Kurrol's salt (sodium metaphosphate) (space group P2$_{1}$/c), temperature: 300
functional: Boltzmann equation in the hybrid HSE06
direction-averaged lattice thermal conductivity κ$_{lat}$ at 300 K from the HSE06 phonon BTE: 1.02 W/m·K
smallest eigenvalue of κ$_{lat}$ (HSE06, phonon BTE, T = 300 K): 0.73 W/m·K
κ$_{L}$,max/κ$_{L}$,min at 300 K (HSE06, BTE): 1.99
average phonon linewidth as a percentage of frequency at 300 K from a BTE calculation at the HSE06 level: 7.80 %
ratio of coherences' conductivity κ$_{C}$ to total lattice thermal conductivity at 300 K (Boltzmann equation, HSE06): 44.63 %

tetragonal CuBa₂TeO₆ (space group #139), temperature: 300, grain: 20
functional: Boltzmann equation in the hybrid HSE06
remark: without scattering by spins
direction-averaged lattice thermal conductivity κ$_{lat}$ at 300 K from the HSE06 phonon BTE: 3.19 W/m·K
smallest eigenvalue of κ$_{lat}$ (HSE06, phonon BTE, T = 300 K): 1.70 W/m·K
κ$_{L}$,max/κ$_{L}$,min at 300 K (HSE06, BTE): 2.31
average lattice thermal conductivity at 300 K for a grain size of 20 nm (HSE06): 2.22 W/m·K

AgCuZnSnTe$_{4}$ (space group I$\bar{4}$), temperature: 300
functional: Boltzmann equation in the hybrid HSE06
direction-averaged lattice thermal conductivity κ$_{lat}$ at 300 K from the HSE06 phonon BTE: 3.41 W/m·K
smallest eigenvalue of κ$_{lat}$ (HSE06, phonon BTE, T = 300 K): 2.86 W/m·K
κ$_{L}$,max/κ$_{L}$,min at 300 K (HSE06, BTE): 1.29
average phonon linewidth as a percentage of frequency at 300 K from a BTE calculation at the HSE06 level: 2.10 %
ratio of coherences' conductivity κ$_{C}$ to total lattice thermal conductivity at 300 K (Boltzmann equation, HSE06): 2.00 %

Sc$_{3}$AgS (space group Cmcm), temperature: 300
functional: Boltzmann equation in the hybrid HSE06
remark: without scattering by electrons; metallic, and in good metals electrons carry most of the heat; the lattice part leaves out scattering by electrons, so may be too high
direction-averaged lattice thermal conductivity κ$_{lat}$ at 300 K from the HSE06 phonon BTE: 4.13 W/m·K
phonon thermal conductivity κ$_{ph}$ at 300 K in the direction of poorest heat conduction, calculated with HSE06: 2.84 W/m·K
lattice thermal conductivity anisotropy κ$_{max}$/κ$_{min}$ at 300 K (HSE06): 1.73

MgScAlO4 (space group R3m), temperature: 300
functional: Boltzmann equation in the hybrid HSE06
direction-averaged lattice thermal conductivity κ$_{lat}$ at 300 K from the HSE06 phonon BTE: 24.56 W/m·K
smallest eigenvalue of κ$_{lat}$ (HSE06, phonon BTE, T = 300 K): 19.43 W/m·K
κ$_{L}$,max/κ$_{L}$,min at 300 K (HSE06, BTE): 1.40
average phonon linewidth as a percentage of frequency at 300 K from a BTE calculation at the HSE06 level: 1.34 %
ratio of coherences' conductivity κ$_{C}$ to total lattice thermal conductivity at 300 K (Boltzmann equation, HSE06): 1.39 %
observed: MgScAlO4 (R-3m): thermal conductivity = 6.2 W/(m K) (295 K, dc heated bar)

CuTaO3 (space group C2/m), temperature: 300
functional: Boltzmann equation in the hybrid HSE06
direction-averaged lattice thermal conductivity κ$_{lat}$ at 300 K from the HSE06 phonon BTE: 4.36 W/m·K
smallest eigenvalue of κ$_{lat}$ (HSE06, phonon BTE, T = 300 K): 2.54 W/m·K
κ$_{L}$,max/κ$_{L}$,min at 300 K (HSE06, BTE): 2.74
average phonon linewidth as a percentage of frequency at 300 K from a BTE calculation at the HSE06 level: 2.32 %
ratio of coherences' conductivity κ$_{C}$ to total lattice thermal conductivity at 300 K (Boltzmann equation, HSE06): 6.93 %

InSCl (space group P2$_{1}$/c), temperature: 300
functional: Boltzmann equation in the hybrid HSE06+D3
direction-averaged lattice thermal conductivity κ$_{lat}$ at 300 K from the HSE06 phonon BTE: 0.96 W/m·K
smallest eigenvalue of κ$_{lat}$ (HSE06, phonon BTE, T = 300 K): 0.57 W/m·K
κ$_{L}$,max/κ$_{L}$,min at 300 K (HSE06, BTE): 2.54
average phonon linewidth as a percentage of frequency at 300 K from a BTE calculation at the HSE06 level: 6.90 %
ratio of coherences' conductivity κ$_{C}$ to total lattice thermal conductivity at 300 K (Boltzmann equation, HSE06): 19.00 %

Mg$_{6}$GeO$_{8}$ (space group Fm$\bar{3}$m), temperature: 300
functional: Boltzmann equation in the hybrid HSE06
direction-averaged lattice thermal conductivity κ$_{lat}$ at 300 K from the HSE06 phonon BTE: 13.79 W/m·K
smallest eigenvalue of κ$_{lat}$ (HSE06, phonon BTE, T = 300 K): 13.79 W/m·K
κ$_{L}$,max/κ$_{L}$,min at 300 K (HSE06, BTE): 1.00
average phonon linewidth as a percentage of frequency at 300 K from a BTE calculation at the HSE06 level: 1.26 %
ratio of coherences' conductivity κ$_{C}$ to total lattice thermal conductivity at 300 K (Boltzmann equation, HSE06): 4.34 %

Ba$_{4}$HfO$_{6}$ (space group R$\bar{3}$c), temperature: 300
functional: Boltzmann equation in the hybrid HSE06
direction-averaged lattice thermal conductivity κ$_{lat}$ at 300 K from the HSE06 phonon BTE: 1.97 W/m·K
smallest eigenvalue of κ$_{lat}$ (HSE06, phonon BTE, T = 300 K): 1.67 W/m·K
κ$_{L}$,max/κ$_{L}$,min at 300 K (HSE06, BTE): 1.53
average phonon linewidth as a percentage of frequency at 300 K from a BTE calculation at the HSE06 level: 3.38 %
ratio of coherences' conductivity κ$_{C}$ to total lattice thermal conductivity at 300 K (Boltzmann equation, HSE06): 20.17 %

Ga$_{3}$BO$_{6}$ (space group Pnma), temperature: 300
functional: Boltzmann equation in the hybrid HSE06
direction-averaged lattice thermal conductivity κ$_{lat}$ at 300 K from the HSE06 phonon BTE: 4.65 W/m·K
phonon thermal conductivity κ$_{ph}$ at 300 K in the direction of poorest heat conduction, calculated with HSE06: 4.15 W/m·K
κ$_{L}$,max/κ$_{L}$,min at 300 K (HSE06, BTE): 1.27
average phonon linewidth as a percentage of frequency at 300 K from a BTE calculation at the HSE06 level: 2.07 %
ratio of coherences' conductivity κ$_{C}$ to total lattice thermal conductivity at 300 K (Boltzmann equation, HSE06): 12.14 %

HgZnSn2As4 (space group I-4), temperature: 300
functional: Boltzmann equation in the hybrid HSE06
remark: without scattering by electrons
direction-averaged lattice thermal conductivity κ$_{lat}$ at 300 K from the HSE06 phonon BTE: 4.78 W/m·K
smallest eigenvalue of κ$_{lat}$ (HSE06, phonon BTE, T = 300 K): 4.67 W/m·K
κ$_{L}$,max/κ$_{L}$,min at 300 K (HSE06, BTE): 1.03

V$_{2}$P$_{3}$O$_{10}$ (space group P2$_{1}$/m)
functional: Boltzmann equation in the hybrid HSE06
remark: without scattering by spins
direction-averaged lattice thermal conductivity κ$_{lat}$ at 300 K from the HSE06 phonon BTE: 8.06 W/m·K